Computed values

## ordered GaTe0.5Se0.5 (space group P-6m2), Cd substitutional on Ga (Cd_Ga) (next to 1 Ga and 3 Te), 1 in every 16 substituted
LDA results
remark: doubtful
total spin moment ms of the cell: 0.330 Bohr magnetons
maximum atom-resolved spin moment: 0.015 Bohr magnetons

## CoNiSi2 (space group Pmc21), (110) surface, 8.2 Å film
PBEsol results
surface energy: 2.04 J/m²

## rhombohedral Al4C3 (space group R-3m), N substituting for C (4-fold site), under -1.5% of biaxial strain in the (0001) plane, 1 in 12
PBEsol results
remark: doubtful
total spin moment ms of the cell: 0.120 Bohr magnetons
maximum atom-resolved spin moment: 0.005 Bohr magnetons

## Ge2N4Si (010) surface (space group P21/m), 7.6 Å thin film
HSE06@PBE results
computed bandgap: 2.17 eV

## InGa2PAs2 (space group P3m1), Pb substituting for In, 1 in 4
SevenNet-0 (machine-learned potential) results
ΔE_sub: 0.97 eV

## titanium dioxide (TiO2) (space group Pnma)
SevenNet-l3i5 (machine-learned potential) results
heat of formation: -3.04 eV atom⁻¹
measured: TiO2 (rutile, P42/mnm): formation enthalpy -939.73 kJ/mol (298.15 K)

## AlGaIn2O6 (space group P-6m2), neutral missing O atom (V_O) (next to 3 Al), 30 atoms per supercell, pure elements as reference
PBEsol results
formation energy: 6.15 eV

## Li2CuW2O8 (space group P-1)
PBE0 results
computed energy gap between occupied and unoccupied states: 4.069 eV
maximum atom-resolved spin moment: 0.755 Bohr magnetons
measured: ordered moment 0.65 μB (for Cu, 1.5 K, neutron powder diffraction)

## Li2NbO6Ta (space group R3)
CHGNet 0.3.0 (machine-learned potential) results
bulk modulus B0: 72 GPa

## Al2As3Ga (space group Cmc21)
HSE06 results
computed bandgap: 2.02 eV

## CdPbSTe (11-20) surface (space group R3m), 6.3 Å thin film
r2SCAN results
surface energy: 0.21 J/m²

## As2HfNi4 (space group P42/mnm)
r2SCAN results
density of states within about 0.4 eV of the Fermi energy: 0.676 states/eV per atom

## C5Si7 (space group P3m1), H substitutional on C (H_C) (site 5 of 5), with 5% hydrogen
PBEsol results
remark: doubtful: the cells may differ in a second way, such as a distortion that only some of them made, so their differences needn't come from the stated change
unit-cell parameter a: 3.075 Å
unit-cell parameter c: 17.07 Å
volume change per atom: -0.148 %

## rutile vanadium dioxide (100) surface (space group P42/mnm), 4.5 Å thin film
r2SCAN results
remark: doubtful: it includes the strain energy of another functional's geometry
surface energy: 0.92 J/m²

## Fe3Mn (space group P-6m2)
SevenNet-0 (machine-learned potential) results
heat of formation: -0.06 eV atom⁻¹

## Ga3LaPd (100) surface (space group I-4m2), 8.5 Å thin film
PBE results
remark: doubtful: it includes the strain energy of another functional's geometry
surface energy: 1.00 J/m²

## 2H-tungsten ditelluride, isolated sheet, 3 monolayers
HSE06@PBE results
computed smallest direct gap: 1.423 eV

## ordered In0.625Al0.375Te (space group C2)
r2SCAN0 results
computed bandgap: 1.16 eV

## fluorite-type strontium chloride (111) surface, 16.0 Å thin film
PBEsol results
electron affinity χ: 1.98 eV

## AlGaMn2Sn2 (space group P4mm), neutral missing Ga atom (V_Ga), 24 atoms per supercell, pure elements as reference
TPSS results
remark: doubtful: it includes the strain energy of another functional's geometry
formation energy: 1.68 eV

## α-lithium gallate
MACE-MPA-0 (machine-learned potential) results
atomic volume: 9.1 Å³/atom
measured: LiGaO2 (Pna21): volume 10.75 Å³/atom (diffraction)

## normal spinel zinc orthostannate
PBE results
bulk modulus B0: 150 GPa
measured: bulk modulus 150 GPa (inverse cubic spinel, 300 K, high-pressure synchrotron powder XRD)

## Ag (space group R-3m), (11-20) surface, 4.3 Å film
r2SCAN results
density of states within about 0.2 eV of the Fermi energy: 0.252 states/eV per atom

## cubic STO
LDA results
unit-cell parameter a: 3.858 Å
ρ: 5.306 g/cm³
average nearest-neighbor distance ⟨dNN⟩: 2.089 Å
Sr–neighbour distance averaged over the 12 closest atoms: 2.728 Å
measured: a = 3.905 Å, density 5.18 g/cm³ (cubic perovskite, 298 K)